Simulation summary

Formula & Symmetry & Case & Method & Result & measured \\
\hline
tetragonal Be1 Cu1 P1 & P4/nmm & no spin & r2SCAN & shear modulus 62 GPa; Young's modulus 160 GPa & - \\
orthorhombic Ag1 Rb2 S4 V1 & Fddd & - & r2SCAN+rVV10 & bulk modulus 21 GPa & - \\
monoclinic Bi4 Pd1 Rh1 & Cm & - & r2SCAN & volume 25.6 Å³ per atom & - \\
hexagonal As2 Fe3 Ge1 Ti3 & P-62m & - & r2SCAN & formation energy -0.64 eV per atom & - \\
tetragonal Ce1 Nb3 O9 & I4mm & - & r2SCAN & largest atomic moment 0.90 μB; magnetisation 0.00 T; lead of parallel spins over the best other order -4 meV per magnetic atom & - \\
monoclinic Br4 I2 Li1 Nb1 & C2 & - & HSEsol & formation energy -0.99 eV per atom & - \\
Rb2LiTlF6 & Fm-3m & - & PBE0 & volume 15.7 Å³ per atom & - \\
rhombohedral As2 O8 Pb3 & R-3m & - & PBE & volume 15.2 Å³ per atom & As2 O8 Pb3 (P21/c): volume 15.04 Å³/atom (diffraction) \\
tetragonal Cu2 O4 Pd1 Sr1 & P4/mmm & - & r2SCAN & density 5.88 g/cm³; cohesive energy 4.35 eV/atom; states at Fermi level 0.189 per eV per atom & - \\
monoclinic Cl2 Eu1 N2 Sr3 & Cm & - & r2SCAN & largest atomic moment 6.66 μB; magnetisation 0.45 T; lead of parallel spins over the best other order 1 meV per magnetic atom & - \\
hexagonal Gd1 In1 Zn1 & P63mc & - & PBE & density 7.93 g/cm³; energy above competing phases -40 meV/atom; cohesive energy 2.84 eV/atom; states at Fermi level 0.16 per eV per atom & - \\
monoclinic Br6 Lu1 Rb3 & P21/c & - & r2SCAN+rVV10 & volume 37.2 Å³ per atom & - \\